{"compound": "Cd₅Se₄Te", "space_group": "I4̄m2, tetragonal", "method": "DFT (PBEsol)", "bulk elastic modulus [GPa]": 50}
{"compound": "Li2TaNbO6", "space_group": "R-3", "system": "-4.5% biaxial strain in the (11-20) plane", "method": "DFT (PBE)", "theoretical direct band gap [eV]": 2.802}
{"compound": "ScLiSn", "space_group": "F-43m", "method": "DFT (PBE)", "enthalpy of formation [eV per atom]": -0.35}
{"compound": "Al₁₁Ta₂Ti₃", "space_group": "P4mm, tetragonal", "system": "uniaxially strained by +3.6% along [100], zero transverse strain", "method": "DFT (PBEsol)", "N(E) within ~0.4 eV of EF [states/eV per atom]": 0.436, "E_strained − E_unstrained [meV atom⁻¹]": 12.46, "uniaxial stress (tension positive) [GPa]": 6.967}
{"compound": "TaTe₄Zr", "space_group": "P3̄m1, trigonal", "system": "uniaxial [112̄0] strain of +1.5%", "method": "r2SCAN+rVV10", "N(E) within ~0.2 eV of EF [states/eV per atom]": 0.525}
{"compound": "BiSb₃Sn₂Te₈", "space_group": "Cm, monoclinic", "system": "-1.5% (100) biaxial strain", "method": "DFT (PBE)", "theoretical direct band gap [eV]": 0.242}
{"compound": "CuTe₂Y", "space_group": "P3m1, trigonal", "system": "+2.4% (101̄0) biaxial strain", "method": "PET-MAD-S 1.6+D3(BJ) (machine-learned potential)", "frequency of the lowest Γ-point optical mode (negative values denote imaginary frequencies) [cm^-1]": 68.99}
{"compound": "Si5Ge7", "space_group": "Cm", "method": "DFT (PBEsol)", "lattice parameter a [Å]": 14.64, "unit-cell parameter b [Å]": 3.929, "length of lattice vector c [Å]": 9.400, "crystal density [g cm⁻³]": 4.145, "average nearest-neighbor distance [Å]": 2.398, "lattice parameter β (conventional cell) [deg]": 106.0}
{"compound": "LaZn₂", "space_group": "Imma, orthorhombic", "system": "pressure: 4 GPa", "method": "r2SCAN meta-GGA", "N(E) within ~0.2 eV of EF [states/eV per atom]": 0.643}
{"compound": "GaInO₃", "space_group": "R3c, rhombohedral", "system": "-1.5% (0001) biaxial strain", "method": "GLLB-SC", "theoretical VBM–CBM gap [eV]": 3.85, "measured": "unstrained GaInO3 (β-Ga2O3 type, C2/m): band gap 3.3 eV (approximate)"}
{"compound": "hexagonal diamond Si", "space_group": "P6₃/mmc, hexagonal", "method": "DFT (PBEsol)", "lattice parameter a [Å]": 3.830, "length of lattice vector c [Å]": 6.332, "crystal density [g cm⁻³]": 2.319, "average nearest-neighbor distance [Å]": 2.351, "measured": "a = 3.8, c = 6.28 Å (δ, hP4, metastable, decompressed from β-Si); Si (α): density 2.33 g/cm³ (298 K)"}
{"compound": "LaLuAl2O6", "space_group": "Imm2", "method": "WC", "remark": "doubtful", "harmonic mean of the directional hole effective masses [m₀]": 0.992}
{"compound": "HfN₃NbTi", "space_group": "Imm2, orthorhombic", "system": "at the lattice parameters of HfZrTiN₃", "method": "DFT (PBEsol)", "average nearest-neighbor distance [Å]": 2.185, "avg. NN distance at the Nb site (6 neighbors) [Å]": 2.242}
{"compound": "Ga₂PSb", "space_group": "R3m, rhombohedral", "system": "-0.5% (0001) biaxial strain", "method": "DFT (PBE)", "strain component in the direction normal to (0001) [%]": 0.214}
{"compound": "In4Se3S", "space_group": "R3m", "system": "at 4 GPa", "method": "r2SCAN+D3(BJ)", "harmonic mean of the directional hole effective masses [m₀]": 0.227}
{"compound": "B₂CoPd₃", "space_group": "Fmm2, orthorhombic", "method": "TPSS", "N(E) within ~0.2 eV of EF [states/eV per atom]": 0.698, "max. atomic spin moment ms [μB]": 0.005}
{"compound": "fcc HNi", "method": "AM05", "remark": "doubtful", "N(E) within ~0.2 eV of EF [states/eV per atom]": 0.396}
{"compound": "Cd₄SSe₂Te", "space_group": "Pm, monoclinic", "system": "-2% (001) biaxial strain", "method": "PET-MAD-S 1.6 (machine-learned potential)", "E_strained − E_unstrained [meV atom⁻¹]": 4.787, "mean in-plane stress (negative in compression) [GPa]": -1.304}
{"compound": "TiNb2CN2", "space_group": "P3m1", "method": "PET-OMAD-S (machine-learned potential)", "remark": "without LO-TO splitting", "highest optical phonon frequency at Γ [cm^-1]": 671}
{"compound": "Cu₂IrNi", "space_group": "Cm, monoclinic", "method": "DFT (PBEsol)", "atomic volume [Å3/atom]": 11.9}
{"compound": "AgCu₅Sn₂", "space_group": "Pmm2, orthorhombic", "system": "+1.6% (001) biaxial strain", "method": "DFT-LDA", "N(E) within ~0.2 eV of EF [states/eV per atom]": 0.250}
{"compound": "cubic O₃Re", "system": "initial space group: Pm-3m", "method": "DFT-LDA", "theoretical VBM–CBM gap [eV]": 0.00, "measured": "band gap 0 eV (a metal, no gap)"}
{"compound": "2H-CSi", "space_group": "P6₃mc, hexagonal", "system": "+2% (0001) biaxial strain", "method": "DFT (PBE)", "atomic volume [Å3/atom]": 10.9, "measured": "unstrained CSi (P63mc): volume 10.34 Å³/atom (diffraction)"}
{"compound": "wurtzite SiGe", "space_group": "P63mc", "method": "DFT (PBE)", "atomic volume [Å3/atom]": 22.1}